Task: estimate the PBEsol result for CaAl2S4 (calcium thioaluminate) in I422, tetragonal (ε = +1.6% along [100], all other strain components zero) (remark: without LO-TO splitting).
Answer: maximum zone-center phonon frequency (no LO-TO splitting) 506 cm^-1

Task: estimate the r²SCAN result for NpSbS in P4/nmm, tetragonal.
Answer: density of states within about 0.2 eV of the Fermi energy 0.145 states/eV per atom, DOS spin polarization near EF 93.26 % and maximum local spin moment 3.676 μB

Q: What does PET-OMat-S (machine-learned potential) give for IrCa8 in Fm-3m, cubic?
A: The B0 is 18 GPa.

Q: What does PET-OMat-S (machine-learned potential) give for InScB2O6 in R-3, rhombohedral?
A: The C44 is 65.60 GPa, the Poisson's ratio (Voigt–Reuss–Hill average) is 0.293, the longitudinal sound velocity vl (polycrystalline) is 7.552 km s⁻¹, the transverse wave speed cT in a polycrystalline solid is 4.083 km s⁻¹ and the Debye temperature from elastic constants is 617.9 K.

Q: What does TM give for CrNa3O4 in I-42m, tetragonal?
A: The net spin moment is 0.12 μB/atom.

Task: estimate the LAK result for SnCdPb2Te4 in P2/m, monoclinic.
Answer: atomic volume 34.9 Å^3/atom

Q: What does r²SCAN give for GdKSSe in R3m, rhombohedral (using the KLaSSe cell parameters)?
A: The net spin moment is 1.75 μB/atom.

Q: What does mBEEF give for gamma-manganese monosulfide in P63mc, hexagonal (under 1.5 GPa pressure) (remark: not the ground state)?
A: The maximum local spin moment is 4.488 μB.
As measured, MnS (wurtzite, P63mc) at ambient pressure has an ordered moment of 5 μB (for Mn).

Q: What does r²SCAN+rVV10 give for FeTa4Hf in C2/m, monoclinic?
A: The calculated energy band gap is 0.00 eV.

Task: estimate the r²SCAN result for Pt5Lu in P6/mmm, hexagonal.
Answer: density of states within about 0.2 eV of the Fermi energy 0.720 states/eV per atom

Task: estimate the optB88-vdW result for MnSn2 (manganese distannide) in I4/mcm, tetragonal ((110) plane strained biaxially by +2.4%).
Answer: net spin moment 0.90 μB/atom

Task: estimate the PBEsol result for Cs2TeCl4I2 in I4/m, tetragonal.
Answer: Debye temperature from elastic constants 113.7 K

Task: estimate the SOGGA result for GaMnCo2 in P4/mmm, tetragonal (P4/mmm atomic arrangement with 33% mixed pairs).
Answer: calculated energy band gap 0.00 eV
In experiments on GaMnCo2 (L2_1 full Heusler, Fm-3m), the band gap is 0 eV (metallic, no gap).

Task: estimate the PBEsol result for Zn4PbSSe4 in I-4m2, tetragonal.
Answer: enthalpy of formation -0.57 eV atom⁻¹

Task: estimate the PET-OMat-S (machine-learned potential) result for CoGe2 (cobalt digermanide) in P42/mnm, tetragonal.
Answer: B0 111 GPa

Q: What does PBEsol give for PdCo in R-3m, rhombohedral?
A: The element-resolved orbital moment for the most magnetic element is 0.102 μB.

Task: estimate the HSE06+BSE result for AlKSe2 in I4/mcm, tetragonal ((001) plane strained biaxially by +1.2%).
Answer: reflectivity R(λ = 589 nm) 17.14 % and n(589 nm) 2.413

Q: What does mBEEF give for FeTi2Si2 in C2/m?
A: The density of states within about 0.2 eV of the Fermi energy is 0.494 states/eV per atom.

Q: What does PET-OMat-S (machine-learned potential) give for PbHgSi2P4 in I-4 (remark: doubtful: it relaxed to a cell whose proportions differ from the given one's by over 8%)?
A: The atomic volume is 23.1 Å^3/atom.

Task: estimate the HSE06 result for AgIrS2 in P-3m1.
Answer: calculated energy band gap 1.36 eV

Q: What does HSE06 give for TiCrCl5 in Immm, orthorhombic (remark: doubtful: it includes the strain energy of another functional's geometry)?
A: The enthalpy of formation is -1.51 eV atom⁻¹.

Task: estimate the r²SCAN result for Al2GaIn3N6 in Pm, monoclinic (Pm atomic arrangement with 38% mixed pairs).
Answer: atomic volume 13.0 Å^3/atom

Task: estimate the PBEsol result for Pt7Ir2 in P-31m, trigonal.
Answer: lowest optical phonon frequency at Γ (imaginary shown as negative) 78.87 cm^-1

Q: What does rSCAN give for Al3PtTiTa in P63mc, hexagonal?
A: The density of states within about 0.4 eV of the Fermi energy is 0.655 states/eV per atom.

Task: estimate the PET-OMat-S (machine-learned potential) result for NiCoGe2Si2 in R3m, rhombohedral.
Answer: VRH shear modulus G 38.53 GPa, aggregate Young's modulus Y (VRH) 105.5 GPa, C11 187.4 GPa, C12 108.8 GPa, C13 110.8 GPa and C33 171.2 GPa

Q: What does r²SCAN give for ordered InP0.8Sb0.2 in I-4m2, tetragonal (ε = +1.5% along [001], all other strain components zero)?
A: The average nearest-neighbor distance ⟨dNN⟩ is 2.608 Å, the minimum first-shell coordination distance d_min of Sb is 2.783 Å and the maximum distance from Sb to its first-shell neighbors is 2.783 Å.

Q: What does LDA+U give for AmO2 (americium(IV) oxide) in Fm-3m, cubic ((001) plane strained biaxially by +2.25%)?
A: The atomic volume is 13.1 Å^3/atom.
In the lab, unstrained AmO2 (Fm-3m) shows a volume of 12.95 Å³/atom (diffraction).

Task: estimate the r²SCAN result for MgRuCuZn in Pmmm (+2.4% biaxial strain in the (001) plane).
Answer: maximum distance from Zn to its first-shell neighbors 2.849 Å and strain component in the direction normal to (001) -2.085 %

Q: What does AM05 give for B2 RuV?
A: The density of states within about 0.2 eV of the Fermi energy is 1.601 states/eV per atom and the Fermi velocity averaged over the Fermi surface is 3.104 10⁵ m/s.

Task: estimate the BEEF-vdW result for Sr3BaO3 in Imm2, orthorhombic ((001) plane strained biaxially by -0.5%).
Answer: calculated direct gap Eg,dir 0.411 eV

Task: estimate the r²SCAN result for Cd3SbI3 in Pm, monoclinic.
Answer: harmonic average of the effective mass of holes over crystal directions 0.257 m_0

Q: What does HSE06+D3(BJ) give for TaNb5C3Te6 in Cm?
A: The enthalpy of formation is -0.65 eV atom⁻¹.